Calculated properties

| crystal | space group | case | theory | remark | result | expt. |
|---|---|---|---|---|---|---|
| ordered PbSi$_{0.5}$Ge$_{1.5}$ | P3m1, no. 156 | - | PBEsol | - | volume 28 Å³ per atom | - |
| Fr2Rb6Te3Se | Fmm2 | - | PET-MAD-S 1.6 (machine-learned potential) | - | formation energy -1.2 eV per atom | - |
| LaCuO2 | P63/mmc | - | PBEsol | - | shear modulus (Hill average) 26.23 GPa; Young's modulus (Hill average) 72.94 GPa; elastic constant C11 164.5 GPa; elastic constant C12 72.23 GPa; elastic constant C13 80.81 GPa; elastic constant C33 207.8 GPa | - |
| MgCdHgTe3 | Imm2 | - | r2SCAN | - | calculated band gap 1.0 eV | - |
| ordered Hf$_{0.5}$Zr$_{0.5}$Rh$_{3}$ | P4/mmm, no. 123 | lattice fixed to that of HfNbRh$_{6}$ | r2SCAN | - | mean distance to the nearest neighbour 2.742 Å; mean distance from the Zr site to its 12 nearest neighbours 2.756 Å | - |
| ordered Al$_{2}$Se$_{1.5}$S$_{1.5}$ | P1, no. 1 | - | PET-OMAD-S+D3(BJ) (machine-learned potential) | - | transverse speed of sound in a polycrystal 2.780 km/s; elastic Debye temperature 328.9 K | - |
| Ta$_{3}$Ru | P4/mmm, no. 123 | - | HSE06 | - | volume 17 Å³ per atom | - |
| Sb$_{2}$S$_{2}$Se | R$\bar{3}$m, no. 166 | P = 2 GPa | mBJ | - | calculated smallest direct gap 0.773 eV | Sb2S2Se (alloy, Pnma): band gap 1.42 eV (film, optical transmission) |
| In$_{3}$GaP$_{2}$Sb$_{2}$ | Cm, no. 8 | P = 3 GPa | r2SCAN | without LO-TO splitting | highest zone-center phonon 340 cm⁻¹ | - |
| Cu$_{5}$Bi | C2/m, no. 12 | - | r2SCAN | - | density of states within about 0.2 eV of the Fermi level 0.276 states/eV per atom | - |
| CsClF$_{6}$ | R$\bar{3}$, no. 148 | (0001) in-plane biaxial strain of -0.8% | LDA | - | calculated smallest direct gap 3.441 eV | - |
| ordered Hf$_{1.5}$Ti$_{0.5}$Rh | P4mm, no. 99 | - | SCAN | - | formation energy -0.7 eV per atom | - |